| compound | space group | case | theory | result | expt. |
|---|---|---|---|---|---|
| L12 Fe3Ga | - | +1.5% uniaxial strain along [111] | WC | D(E) averaged from about 0.2 eV below to about 0.2 eV above EF 0.481 states/eV per atom; avg. Fermi velocity vF 2.784 10⁵ m/s; DOS spin polarization near EF -29.13 %; largest on-site spin moment 2.348 μ_B | unstrained Fe3Ga (Fm-3m): ordered moment 2.5 μB (for Fe) |
| PbNb2S6 | P-31m | on the lattice of PbRu2S6 | hybrid DFT (HSE06) | D(E) averaged from about 0.2 eV below to about 0.2 eV above EF 0.385 states/eV per atom | - |
| Cu3NS4 | I-42m | - | r2SCAN+D3(BJ) | D(E) averaged from about 0.2 eV below to about 0.2 eV above EF 0.268 states/eV per atom | - |
| Pt2Si3 | P63/mmc | -0.5% uniaxial strain along [11-20] | AM05 | D(E) averaged from about 0.2 eV below to about 0.2 eV above EF 0.293 states/eV per atom | - |
| MgCuZn2Se4 | I-42m | - | DFT (PBEsol) | D(E) averaged from about 0.2 eV below to about 0.2 eV above EF 0.618 states/eV per atom | - |
| HfTi2S4Se2 | P-3m1 | - | rev-vdW-DF2 | D(E) averaged from about 0.2 eV below to about 0.2 eV above EF 0.201 states/eV per atom | - |
| TaW3Ni2 | Cmmm | - | DFT (r2SCAN) | D(E) averaged from about 0.2 eV below to about 0.2 eV above EF 0.640 states/eV per atom; shear modulus (VRH average) 101.8 GPa; E_VRH 271.1 GPa; ν (Hill average) 0.332; polycrystalline longitudinal elastic wave velocity vl 4.973 km s⁻¹; polycrystalline transverse sound velocity 2.496 km s⁻¹ | - |
| Fe3Pt2Pd5 | P4/mmm | - | DFT (r2SCAN) | D(E) averaged from about 0.2 eV below to about 0.2 eV above EF 0.706 states/eV per atom; DOS spin polarization near EF -52.29 %; largest on-site spin moment 3.419 μ_B | - |